DFT results

At the GGA-PBEsol level, Cu₂FeGaSe₄ [#121] shows a formation energy of -0.28 eV/atom.
According to SevenNet-0 (machine-learned potential), WCrNi₆ [#25] (uniaxial strain ε = +2% along [010]) has a volume of 11.6 Å³/atom.
According to GGA-PBEsol, K₃BiAs₆Se₁₂ [#147] (uniaxial strain ε = -1% along [1-100]) has a volume of 27.7 Å³/atom.
According to RPA@r2SCAN, WAs₂ [#36] has an energy relative to the C2/m structure of 51.57 meV/atom.
At the GGA-PBEsol level, Pt₇In₃ [#12] (at 10 GPa) shows a calculated band gap of 0.00 eV.
According to TASK, Ba6MoWO12 [R-3] has a mean electron effective mass of 2.11 m_e.
At the PET-OMat-S (machine-learned potential) level, Ti₅Mo [#38] shows a volume of 16.9 Å³/atom.
At the DFT-LDA level, ordered Sn₀.₅Ge₀.₅Se [#6] (uniaxial strain ε = -1.5% along [010]) shows a mean electron effective mass of 0.34 m_e.
At the r2SCAN+D4 level, BNH2 [P43212] (at 0.5 GPa) shows a mean electron effective mass of 1.65 m_e.
At the HSE level, Fe₅CoPd₂Ni₂ [#123] ((001) in-plane biaxial strain of -1%) (remark: doubtful: it relaxed to a cell whose proportions differ from the given one's by over 8%) shows a density of states within about 0.2 eV of the Fermi level of 0.285 states/eV per atom, a spin polarisation near the Fermi level of -24.21 %, a largest spin moment on one atom of 3.543 μB, an energy relative to the unstrained cell of 0.127 meV/atom and a mean in-plane stress, positive in tension of -0.478 GPa.
At the HSE level, Cu2NiSiSe4 [Pmn21] shows a largest spin moment on one atom of 1.420 μB.
At the PET-OMat-S (machine-learned potential) level, ordered Ba₀.₅Sr₀.₅RuRh₂In₄ [#10] shows a volume of 22.5 Å³/atom.
At the PET-OMAD-S (machine-learned potential) level, SnO₂ [#14] shows a volume of 13.9 Å³/atom. When SnO2 (P42/mnm) is measured, the volume is 11.92 Å³/atom (diffraction).
According to PET-OMAD-S (machine-learned potential), Cd5Cu [P4/mmm] has a formation energy of 0.02 eV/atom.
According to HSE, NaLiZnS₂ [#156] has a bulk modulus of 42 GPa.
At the r²SCAN level, AuCu₂Li [#119] ((110) in-plane biaxial strain of +1.6%) shows a strain normal to the (110) plane of -1.103 %.